According to HSE06, Ba₂FeReO₆ (I4/mmm, tetragonal) has a calculated energy band gap of 0.29 eV.
According to HSE06, HgCd₄Te₅ (R3m, rhombohedral) has a calculated energy band gap of 1.03 eV. Measurements on HgCd4Te5 (alloy, F-43m) find a band gap of 1.05 eV (300 K, optical transmission).
According to r²SCAN, Ti₂NbMn (P4/mmm, tetragonal) has a calculated energy band gap of 0.00 eV.
At the r²SCAN level, Cs₂RbAmF₆ (R3̄m, rhombohedral) shows a calculated energy band gap of 0.93 eV.